Simulation summary

- BaPbCl4 in P4/mmm, (101) surface plane, 16.3 Å film: optB88-vdW ionization potential (IP) 6.9 eV
- Sc4PdGa3 in Pmm2, neutral interstitial carbon (C_i), 32-atom cell: rev-vdW-DF2 D(E) averaged from about 0.4 eV below to about 0.4 eV above EF 0.738 states/eV per atom
- V4Co5RhPt2 in Cm: DFT-PBEsol (remark: doubtful: it relaxed to a cell whose proportions differ from the given one's by over 8%) D(E) averaged from about 0.4 eV below to about 0.4 eV above EF 1.070 states/eV per atom, mixing energy relative to V2Rh3Pt and V2Co3Pt in the Cmmm structure 7.299 meV atom⁻¹
- NaRuPb2O6 in P21/c: SevenNet-l3i5 (machine-learned potential) frequency of the lowest Γ-point optical mode (negative values denote imaginary frequencies) 48.74 1/cm
- BaMg2Ga6 in Immm, lanthanum replacing barium (LaBa), 1 in 4: DFT (r2SCAN) energy of substitution -0.2 eV
- aluminium selenide (Al2Se3) in I41md, neutral selenium vacancy (VSe) (2-fold site), 30-atom cell: optB88-vdW calculated max. energy gap near EF 0.987 eV, calculated electronic gap between occupied and empty levels 0.987 eV [measured: undoped Al2Se3 (α): band gap = 3.1 eV]
- MgTi5Ni6 in C2/m, hafnium replacing titanium (HfTi) (site 2 of 3), 1 in 10: rVV10 (remark: doubtful: it includes the strain energy of another functional's geometry) energy of substitution 0.0 eV
- LaPtAu3 in Imm2: PET-MAD-S 1.6 (machine-learned potential) cell volume per atom 21 Å^3/atom
- KAgCdS2 in P2/c, neutral cadmium self-interstitial (Cd_i), 30-atom cell: DD-r2SCANH calculated max. energy gap near EF 2.192 eV, calculated electronic gap between occupied and empty levels 2.192 eV [measured: undoped KAgCdS2 (alloy, P-3m1): band gap = 1.92 eV (diffuse reflectance)]
- ScCu4P2, thin (11-20)-oriented layer, about 8 Å thick (on the ordered crystal's own axes), with Co for the outermost Cu: HSE12 calculated bandgap energy 0.0 eV
- NbWSiC3 in P3m1, neutral antisite niobium on the silicon sublattice (NbSi), 24-atom cell, from the pure elements: DFT (r2SCAN) energy of formation 0.0 eV
- Ca2PdAu in P4/mmm, sodium replacing calcium (NaCa), 1 in 16: optB88-vdW D(E) averaged from about 0.4 eV below to about 0.4 eV above EF 0.416 states/eV per atom
- MoIr in P4/mmm, (110) surface, 7.7 Å film: LDA (VWN) calculated bandgap energy 0.0 eV [measured: bulk MoIr (Pmma): band gap = 0 eV (a metal, no gap)]
- Hf2TaNi in P4/mmm: PET-OMat-S (machine-learned potential) Hill-averaged shear modulus GH 57.24 GPa, aggregate Young's modulus Y (VRH) 151.8 GPa, elastic modulus C11 230.1 GPa, elastic modulus C12 115.0 GPa, elastic modulus C13 108.4 GPa, elastic modulus C33 189.5 GPa
- Ba2CdZnO2S2 in P3m1, (11-20) surface plane, 10.2 Å film: SevenNet-0+D3(BJ) (machine-learned potential) γ_surf 0.6 J/m²
- Y3NiCu2Al3 in P-62m, (10-10) surface plane, 18.0 Å film: DFT (LDA) (remark: doubtful: it includes the strain energy of another functional's geometry) γ_surf 1.8 J/m²
- La4BiAs2Te in P2/m: r2SCAN+D3(BJ)-ATM D(E) averaged from about 0.4 eV below to about 0.4 eV above EF 0.322 states/eV per atom
- Ti6Co5Cu in Immm: EAM (force field) bulk elastic modulus 126 GPa
- Zr2Ti3Ir in R-3m, Hf substituting for Zr, 1 in 8: r2SCAN+D3(BJ) D(E) averaged from about 0.4 eV below to about 0.4 eV above EF 1.083 states/eV per atom
- ScFeRuCP in Cmc21: PET-OMat-S (machine-learned potential) Hill-averaged shear modulus GH 74.12 GPa, aggregate Young's modulus Y (VRH) 197.8 GPa, maximum zone-centre phonon frequency ω_max of the modelled cell 954.5 1/cm, mixing energy relative to ScFe2CP and ScRu2CP in the Cmcm structure 23.87 meV atom⁻¹, Poisson's ratio (Hill) 0.335, polycrystalline P-wave velocity 6.866 km s⁻¹
- ordered Mg0.25Cd0.75S in P3m1, gold replacing cadmium (AuCd) (site 1 of 3), 1 in 12: PBE0 (remark: doubtful: a missing or small moment may come from starting with too little spin, or none) calculated max. energy gap near EF 1.970 eV, calculated electronic gap between occupied and empty levels 0.000 eV, net μ_spin per cell 0.000 μB, highest spin moment of any atom 0.000 μB
- ordered Sr4Te0.5Se2.5 in C2/m: hybrid DFT (HSE06) (remark: doubtful: it includes the strain energy of another functional's geometry) ΔHf -1.8 eV/atom
- Ca2In3 in Fdd2, magnesium replacing indium (MgIn) (site 1 of 2), 1 in 18: DFT (r2SCAN) D(E) averaged from about 0.4 eV below to about 0.4 eV above EF 0.469 states/eV per atom
- Ca3Co4Ga2 in C2/m: DFT (r2SCAN) cell volume per atom 19 Å^3/atom
- L21 TiCu2Al, (110) surface plane, 8.4 Å film: SevenNet-l3i5 (machine-learned potential) γ_surf 1.6 J/m²
- CoRh2Pd12 in C2/m: SevenNet-0 (machine-learned potential) cell volume per atom 15 Å^3/atom
- stannite CZGS in I-42m, tin replacing zinc (SnZn), 1 in 4: DFT (r2SCAN) energy of substitution 2.4 eV
- Ba2Pd3AgSb4 in P-4m2, neutral Ag interstitial, 30-atom cell: DFT-PBEsol D(E) averaged from about 0.4 eV below to about 0.4 eV above EF 0.404 states/eV per atom
- YSc2Zn in P4mm, neutral Sc vacancy (13-fold site), 32-atom cell, from the pure elements: hybrid DFT (HSE06) (remark: doubtful: it includes the strain energy of another functional's geometry) energy of formation 1.9 eV
- Na5CuO2Te in P4/mmm, neutral copper self-interstitial (Cu_i), 36-atom cell: DD-RSH-CAM net μ_spin per cell 1 μB
- YSc6InN8 in C2/m: GW (G0W0 from r2SCAN) calculated max. energy gap near EF 1.280 eV, calculated electronic gap between occupied and empty levels 1.280 eV
- MgLa2Y in C2/m, (100) surface plane, 10.5 Å film: DFT (r2SCAN) (remark: doubtful) D(E) averaged from about 0.2 eV below to about 0.2 eV above EF 1.279 states/eV per atom